{"formula": "ZnFeTe2", "sg": "P-3m1", "case": "(11-20) surface, 8.3 Å film", "xc": "GGA-PBEsol", "remark": "doubtful", "vacuum work function [eV]": 4.55}
{"formula": "TiNb3C2N2(11-20)", "sg": "No. 187", "case": "film 7.6 angstroms in thickness", "xc": "WC", "vacuum work function [eV]": 3.63}
{"formula": "RhPtO4", "sg": "Cmmm", "case": "(010) surface, 12.8 Å film", "xc": "GGA-PBEsol", "vacuum work function [eV]": 6.63}
{"formula": "L10 NiFe", "sg": "P4/mmm", "case": "(110) surface, 3.5 Å film", "xc": "r²SCAN", "vacuum work function [eV]": 4.56}
{"formula": "C54 TiGe2", "sg": "Fddd", "case": "(100) surface, 6.3 Å film", "xc": "GGA-PBE", "vacuum work function [eV]": 4.00}
{"formula": "HfPdSi(010)", "sg": "No. 62", "case": "film 7.7 angstroms in thickness", "xc": "GGA-PBEsol", "vacuum work function [eV]": 4.42}
{"formula": "niobium metal (Nb)", "sg": "No. 229", "case": "(110) face, film 18.5 angstroms in thickness", "measured": "work function = 4.63 eV ((110) face)", "xc": "GGA-PBEsol", "vacuum work function [eV]": 4.62}
{"formula": "fcc La", "sg": "Fm-3m", "case": "(001) surface, 10.3 Å film", "measured": "La (P63/mmc): work function = 3.3 eV (value at 0 K)", "xc": "GGA-PBEsol", "vacuum work function [eV]": 2.79}
{"formula": "Fe2CoPt(001)", "sg": "No. 63", "case": "film 4.1 angstroms in thickness", "xc": "GGA-PBEsol", "vacuum work function [eV]": 4.90}
{"formula": "Sc2CN(110)", "sg": "No. 123", "case": "film 4.6 angstroms in thickness", "xc": "GGA-PBE", "vacuum work function [eV]": 4.09}
{"formula": "CoNiSi4(11-20)", "sg": "No. 166", "case": "film 5.7 angstroms in thickness", "xc": "GGA-PBE", "vacuum work function [eV]": 4.86}
{"formula": "Mo3Ag2(100)", "sg": "No. 12", "case": "film 6.8 angstroms in thickness", "xc": "GGA-PBEsol", "vacuum work function [eV]": 4.43}
{"formula": "NbSnPtSe2S4", "case": "sheet", "xc": "GGA-PBEsol", "remark": "doubtful", "vacuum work function [eV]": 4.78}
{"formula": "LuGa3", "case": "(111) film, about 10 Å thick", "xc": "PBE+D3(BJ)", "vacuum work function [eV]": 4.04}
{"formula": "TaNb2N3(010)", "sg": "No. 38", "case": "film 5.9 angstroms in thickness", "xc": "GGA-PBE", "vacuum work function [eV]": 4.14}
{"formula": "Si2CGe(110)", "sg": "No. 122", "case": "film 7.0 angstroms in thickness", "xc": "LAK", "vacuum work function [eV]": 4.69}
{"formula": "MnNiAgGa(110)", "sg": "No. 99", "case": "film 8.1 angstroms in thickness", "xc": "GGA-PBE", "vacuum work function [eV]": 4.36}
{"formula": "molybdenum digermanide (MoGe2)", "sg": "No. 62", "case": "(010) face, film 5.2 angstroms in thickness", "xc": "GGA-PBEsol", "vacuum work function [eV]": 4.52}
{"formula": "Nb2AsP(010)", "sg": "No. 44", "case": "film 8.5 angstroms in thickness", "xc": "GGA-PBE", "vacuum work function [eV]": 4.60}
{"formula": "molybdenum (Mo)", "sg": "No. 229", "case": "(110) face, film 11.2 angstroms in thickness", "measured": "work function = 4.95 eV ((110) face)", "xc": "LDA", "vacuum work function [eV]": 4.43}
{"formula": "LaCo2Ge", "sg": "R-3m", "case": "(11-20) surface, 6.1 Å film", "xc": "LDA", "vacuum work function [eV]": 3.75}
{"formula": "MnNbC2(10-10)", "sg": "No. 194", "case": "film 4.9 angstroms in thickness", "xc": "GGA-PBEsol", "remark": "doubtful", "vacuum work function [eV]": 4.66}
{"formula": "IrCu(110)", "sg": "No. 123", "case": "film 11.3 angstroms in thickness", "xc": "GGA-PBEsol", "vacuum work function [eV]": 5.29}
{"formula": "InSb3Te6", "case": "bismuth on the tellurium site (site 5 of 6) in a sheet, substitution level 1/12", "xc": "LDA", "remark": "doubtful", "vacuum work function [eV]": 4.79}
{"formula": "Sc2SeTe2", "sg": "No. 166", "case": "2D sheet, number of layers: 3", "xc": "optB88-vdW", "vacuum work function [eV]": 5.22}
{"formula": "rock-salt titanium mononitride(001)", "case": "film 4.2 angstroms in thickness", "measured": "TiN (Fm-3m): work function = 3.74 eV", "xc": "GGA-PBE", "vacuum work function [eV]": 2.60}
{"formula": "Sc2Ni2Sn(100)", "sg": "No. 127", "case": "film 3.6 angstroms in thickness", "xc": "r²SCAN", "vacuum work function [eV]": 3.28}
{"formula": "Co4SiGe", "sg": "P21/m", "case": "(010) surface, 7.4 Å film", "xc": "LDA", "vacuum work function [eV]": 4.92}
{"formula": "ZrVN2(10-10)", "sg": "No. 166", "case": "film 5.4 angstroms in thickness", "xc": "GGA-PBEsol", "vacuum work function [eV]": 3.77}
{"formula": "LuTiN2(110)", "sg": "No. 123", "case": "film 4.5 angstroms in thickness", "xc": "GGA-PBEsol", "vacuum work function [eV]": 2.23}
{"formula": "Zr2TiSSe5", "sg": "No. 8", "case": "2D sheet, 1 monolayer", "xc": "LDA", "remark": "doubtful", "vacuum work function [eV]": 5.59}
{"formula": "Co2NiSi6(10-10)", "sg": "No. 164", "case": "film 9.8 angstroms in thickness", "xc": "LDA", "vacuum work function [eV]": 5.19}